First-principles data

formula	space group	method	density of states within about 0.2 eV of the Fermi level [states/eV per atom]	mean Fermi velocity [10⁵ m/s]	spin polarisation near the Fermi level [%]	largest spin moment on one atom [μB]	experimental value
Fe3Ge	Pm-3m	DFT (LDA)	1.192	1.817	-42.96	1.912	ordered moment = 2.2 μB (for Fe, by magnetisation measurements)